Calculated properties

Calculations on In substituting for Ag (site 1 of 2) in 4H-Ag [P63/mmc] (1 in 36) with DFT-LDA yield an a-axis lattice constant of 2.836 Å, a lattice parameter c of 9.292 Å, a ⟨d⟩ from the doped site to its 12 NNs of 2.859 Å and a ΔV/V (per-atom volumes) of 0.661 %. Calculations on Cd substituting for Ga in In3GaN4 [Pm] (1 in 4) with DFT-LDA yield an a-axis lattice constant of 5.583 Å, a lattice parameter b of 3.447 Å, a lattice parameter c of 5.946 Å, a ⟨d⟩ from the doped site to its 4 NNs of 2.226 Å and a ΔV/V (per-atom volumes) of 1.982 %. Calculations on lanthanum niobate (LaNbO4) [I41/a, #88] with GGA-PBE yield an a-axis lattice constant of 5.432 Å and a lattice parameter c of 11.74 Å. With GGA-PBEsol, we obtain for Al5ScN6 [Cm, #8] an a-axis lattice constant of 11.46 Å, a lattice parameter b of 3.174 Å and a lattice parameter c of 7.481 Å. With PBE+D3(BJ), we obtain for BiSb3Se2Te4 [R3m] an a-axis lattice constant of 4.218 Å and a lattice parameter c of 58.67 Å. Calculations on Mg substituting for Zn in beta-brass (CuZn) [Pm-3m] (1 in 16) with r²SCAN yield an a-axis lattice constant of 2.933 Å, a ⟨d⟩ from the doped site to its 8 NNs of 2.599 Å and a ΔV/V (per-atom volumes) of 1.034 %. With rev-vdW-DF2, we obtain for a substitutional bismuth impurity at the platinum site in Pt2NbSe6 [P-3m1, #164] (25% Bi substitution) an a-axis lattice constant of 3.703 Å, a ⟨d⟩ from the doped site to its 6 NNs of 2.866 Å and a ΔV/V (per-atom volumes) of 3.841 %. Calculations on a substitutional aluminum impurity at the carbon site (site 1 of 2) in CSi3 [P3m1, #156] (1/8 substitution) with r²SCAN yield an a-axis lattice constant of 3.489 Å, a lattice parameter c of 11.79 Å, a ⟨d⟩ from the doped site to its 4 NNs of 2.310 Å and a ΔV/V (per-atom volumes) of 5.617 %. Calculations on Al4NiCoRu2 [R-3m, #166] with GGA-PBEsol yield an a-axis lattice constant of 4.118 Å and a lattice parameter c of 20.16 Å. With GGA-PBE, we obtain for a substitutional antimony impurity at the arsenic site (9-fold site) in NiMnCu2As2 [P21/m, #11] (12.5% Sb substitution) an a-axis lattice constant of 6.523 Å, a lattice parameter b of 3.686 Å, a lattice parameter c of 7.402 Å, a ⟨d⟩ from the doped site to its 9 NNs of 2.672 Å and a ΔV/V (per-atom volumes) of 1.736 %. Calculations on BeZnSe2 [R3m] with r²SCAN yield an a-axis lattice constant of 3.833 Å and a lattice parameter c of 18.86 Å. With GGA-PBE, we obtain for Zn substituting for In in Y3In2N5 [R-3m] (1 in 6) an a-axis lattice constant of 3.447 Å, a lattice parameter c of 40.54 Å, a ⟨d⟩ from the doped site to its 6 NNs of 2.400 Å and a ΔV/V (per-atom volumes) of -0.834 %. With GGA-PBEsol, we obtain for a substitutional bismuth impurity at the tin site (site 1 of 2) in ordered Cd0.5Zn0.5SnO3 [R3, #146] (1/8 substitution) an a-axis lattice constant of 5.453 Å, a lattice parameter c of 14.40 Å, a ⟨d⟩ from the doped site to its 6 NNs of 2.232 Å and a ΔV/V (per-atom volumes) of 1.284 %. Calculations on AlBNSb [P3m1, #156] with r²SCAN yield an a-axis lattice constant of 3.411 Å, a lattice parameter c of 5.764 Å, a density ρ of 4.960 g/cm³, an avg. NN distance rNN of 1.857 Å and a minimum distance between any two atoms of 1.596 Å. With GGA-PBE, we obtain for AlBN2 [R3m, #160] an a-axis lattice constant of 2.861 Å and a lattice parameter c of 28.09 Å. Measurements on MnWO4 (P2/c) find a = 4.83, b = 5.76, c = 4.998 Å (300 K, neutron powder diffraction, on the paper's own axes). With GGA-PBEsol, we obtain for hübnerite (manganese tungstate) an a-axis lattice constant of 4.733 Å, a lattice parameter b of 5.713 Å and a lattice parameter c of 4.982 Å.